DFT results

When ordered MgSn0.5Ge0.5O3 (No. 146) is calculated with revPBE+D3(BJ), the lowest zone-center optical phonon frequency (negative if imaginary) is 170.0 cm^-1.
We ran GLLB-SC on sodium bismuthate (No. 148) (in the NaNbO3 lattice) (remark: doubtful) and found that its hole eff. mass (directional harmonic avg.) is 3.264 m_0.
We ran DFT (PBE) on a nanosheet of HfZrNbSe6 and found that its unit-cell edge length a is 6.368 Å, its mean nearest-neighbour distance is 2.647 Å, its separation of the outermost nuclei along the surface normal is 3.234 Å, its shortest center-to-vertex distance in the Zr coordination polyhedron is 2.697 Å and its longest Zr–X distance (X = first-shell neighbor) is 2.697 Å.
When Al5N2Sb2As (C2) is calculated with DFT (PBEsol), the ρ_calc is 4.350 g/cm³, the mean nearest-neighbour distance is 2.123 Å, the unit-cell edge length a is 11.71 Å, the length of lattice vector b is 5.200 Å, the lattice constant c is 8.364 Å and the conventional-cell β is 133.8 deg.
We ran DFT (PBEsol) on ordered Mg0.4Zn0.6O (No. 160) (at 1.5 gigapascals) and found that its unit-cell edge length a is 3.221 Å, its lattice constant c is 39.16 Å, its ρ_calc is 4.598 g/cm³, its mean nearest-neighbour distance is 1.963 Å, its shortest center-to-vertex distance in the Zn coordination polyhedron is 1.964 Å and its longest Zn–X distance (X = first-shell neighbor) is 1.978 Å.
We ran PET-OMat-S (machine-learned potential) on Hg4Zn2Se3Te3 (Pm) (remark: without LO-TO splitting) and found that its highest optical phonon frequency at Γ is 186 cm^-1.
When ordered Ta0.5Nb0.5As0.5P0.5 (No. 44) ((001) biaxial strain, ε = +2.4%) is calculated with PET-OMAD-S (machine-learned potential), the strain energy is 17.35 meV per atom and the direction-averaged in-plane stress σ_ip (positive for tension) is 7.142 GPa.
When Ti2Fe4PbC (No. 166) is calculated with DFT (PBEsol), the computed VBM–CBM gap is 0.0 eV.
When TiSO5 (No. 62) ((100) biaxial strain, ε = +1.6%) is calculated with DFT (PBE), the mean atomic volume is 14 Å^3/atom. In experiments on unstrained TiSO5 (Pnma), the volume is 12.95 Å³/atom (298 K, diffraction).
We ran PBE0 on tetragonal BTO (No. 99) ((100) biaxial strain, ε = +1%) and found that its computed VBM–CBM gap is 4.1 eV. When unstrained BaTiO3 (P4mm) is measured, the band gap is 3.2 eV.
We ran DFT (PBE) on Cs2Rb2Cl3Br (P4mm) (+1.6% biaxial strain in the (100) plane) and found that its lattice constant c is 8.462 Å, its ρ_calc is 3.535 g/cm³, its mean nearest-neighbour distance is 3.553 Å, its shortest center-to-vertex distance in the Cl coordination polyhedron is 3.514 Å, its longest Cl–X distance (X = first-shell neighbor) is 4.399 Å and its strain component in the direction normal to (100) is -1.351 %.
We ran r²SCAN+D4 on Tl2Ga2Se3Te (P3m1) (remark: doubtful: it includes the strain energy of another functional's geometry) and found that its formation energy is -0.4 eV per atom.
We ran DFT (r2SCAN) on L12 Ni3Pt (remark: doubtful: it includes the strain energy of another functional's geometry) and found that its formation energy is -0.1 eV per atom.
We ran DFT (PBEsol) on a nanosheet of ordered GaTe0.5Se0.5 (uniaxial ε = +2% along the shortest lattice translation) (remark: doubtful) and found that its EA is 4.3 eV.
We ran PW91 on TiTaSi4 (No. 12) ((001) biaxial strain, ε = +1%) and found that its computed VBM–CBM gap is 0.0 eV.
When AlPb2NbO6 (I4mm) (Amm2 order with 100% unlike pairs) is calculated with DFT (r2SCAN), the formation energy is -2.4 eV per atom.